Simulation summary

Compound & Symmetry & Case & Method & Remark & Result & experiment \\
\hline
Al2GeS & I-42d & - & r²SCAN & - & mean electron mass 0.32 m_e & - \\
zinc-blende magnesium telluride & - & uniaxially strained by +1.2% along [110] & MACE-MPA-0 (machine-learned potential) & - & volume 34.3 Å³/atom & unstrained MgTe (P63mc): volume = 33.00 Å³/atom (diffraction) \\
RbHI2 & C2/c & - & LDA & - & volume 37.1 Å³/atom & - \\
Y2Ir2In & Immm & (100)-plane biaxial strain: +3% & HSE06 & - & lowest optical phonon at the zone centre (negative if imaginary) 75.75 cm⁻¹ & - \\
NaLi3Sr2Te4 & Cm & - & DD-RSH-CAM & - & computed smallest direct gap 3.996 eV & - \\
CuIr3 & Cmmm & - & PET-MAD-S 1.6 (machine-learned potential) & without LO-TO splitting & top optical phonon 214 cm-1 & - \\
HfRuFe4 & F-43m & - & MACE-MPA-0 (machine-learned potential) & - & lowest optical phonon at the zone centre (negative if imaginary) 95.43 cm⁻¹ & - \\
W2MnS4Se2 & P3m1 & - & TASK & not the ground state & net moment 0.33 μB/atom & - \\
ordered Rb2S0.5Se0.5 & R-3m & - & PBEsol & - & energy of formation -1.04 eV/atom & - \\
YZrAs2 & R-3m & with the lattice vectors of YZrP2 & HSE06 & without LO-TO splitting & top optical phonon 276 cm-1 & - \\
Ta2O5 (tantalum(V) oxide) & Pmmn & - & PBE0 & - & computed smallest direct gap 5.176 eV & Ta2O5 (Amm2): band gap = 4.0 eV (powder, diffuse reflectance) \\
HfReSi & P-62m & - & BEEF-vdW & - & density of states within about 0.2 eV of the Fermi level 0.268 states/eV per atom & - \\
Sn2Pb3Si3 & Cmm2 & (001)-plane biaxial strain: +1% & HSE06 & - & density of states within about 0.2 eV of the Fermi level 0.085 states/eV per atom; energy relative to the unstrained cell 1.571 meV/atom; mean in-plane stress, positive in tension 0.759 GPa & - \\
TaV3P2 & I4mm & - & PET-OMat-S (machine-learned potential) & - & volume 13.5 Å³/atom & - \\
Cs2NaAsF6 & Fm-3m & - & PBEsol & - & lowest optical phonon at the zone centre (negative if imaginary) 71.42 cm⁻¹ & - \\
RbAlPH & P63mc & - & PBEsol & - & shear modulus (Hill average) 26.12 GPa; Young's modulus (Hill average) 64.58 GPa; elastic constant C11 88.19 GPa; elastic constant C12 33.85 GPa; elastic constant C13 19.78 GPa & - \\
ordered In0.4Al0.6P & R3m & - & PBEsol & doubtful & mean lattice thermal conductivity at 300 K 28.45 W/(m K); lattice thermal conductivity along the c axis at 300 K 15.59 W/(m K); mean lattice thermal conductivity at 300 K with a single isotope of each element 28.52 W/(m K) & - \\
Ca2AgCuS4 & C2/m & - & HSE06 & doubtful & hole mass (harmonic mean over directions) 0.504 m_e & - \\
CsVCl6 & R-3 & - & PET-OMAD-S (machine-learned potential) & - & bulk modulus 10 GPa & - \\
RbKO & P4_2/mmc & - & PBEsol & - & mean electron mass 0.36 m_e & - \\
TiOs2Pb & Fm-3m & - & PBEsol & - & density of states within about 0.2 eV of the Fermi level 0.207 states/eV per atom; mean Fermi velocity 2.067 10⁵ m/s; shear modulus (Hill average) 94.91 GPa; Young's modulus (Hill average) 250.9 GPa; elastic constant C11 350.1 GPa; elastic constant C12 177.6 GPa & - \\
IrPtSn4 & P4/mmm & +0.8% biaxial strain in the (001) plane & PET-OMat-S (machine-learned potential) & - & energy relative to the unstrained cell 1.139 meV/atom; mean in-plane stress, positive in tension 1.039 GPa & - \\
Sr4GeS5 & I4 & at 4 GPa & HSE12s & - & lowest optical phonon at the zone centre (negative if imaginary) 40.64 cm⁻¹ & - \\
LaNi2As2 & P-3m1 & with the lattice vectors of SrNi2As2 & PBEsol & - & resistivity from phonons at 300 K (in the basal plane) 21.29 μΩ cm; resistivity from phonons at 300 K (along c) 23.60 μΩ cm; electron-phonon coupling constant λ 0.300; electrons' mean free path at 300 K 7.144 nm & - \\
InAlBP3 & Cm & - & PBEsol & - & bulk modulus 94 GPa & - \\
SnTe (tin monotelluride) & R-3m & (0001)-plane biaxial strain: -0.75% & optB88-vdW & - & energy relative to the unstrained cell 0.744 meV/atom; mean in-plane stress, positive in tension -0.442 GPa & - \\
Be & P63/mmc & - & SCAN+rVV10 & - & volume 7.9 Å³/atom & volume = 8.11 Å³/atom (diffraction) \\
cubic manganese hexafluorozirconate & - & +1% (001) biaxial strain, out-of-plane dimension fixed & PBEsol+U & - & largest spin moment on one atom 4.701 μB & - \\
Pt2Ni2AgIrAl6 & I4mm & - & HISS+SOC & - & volume 13.5 Å³/atom & - \\
InGaZnO4 (indium gallium zinc oxide) & R3m & +1% (10-10) biaxial strain, out-of-plane dimension fixed & SOGGA11 & - & computed band gap 1.54 eV & unstrained InGaZnO4 (R-3m): band gap = 3.5 eV (single crystal) \\
ZrZn3 & Pm-3m & - & MACE-MPA-0 (machine-learned potential) & - & longitudinal speed of sound in a polycrystal 5.274 km/s; transverse speed of sound in a polycrystal 2.965 km/s; elastic Debye temperature 382.2 K & - \\
In6P3AsSb2 & P3m1 & - & WC & - & computed band gap 0.00 eV & - \\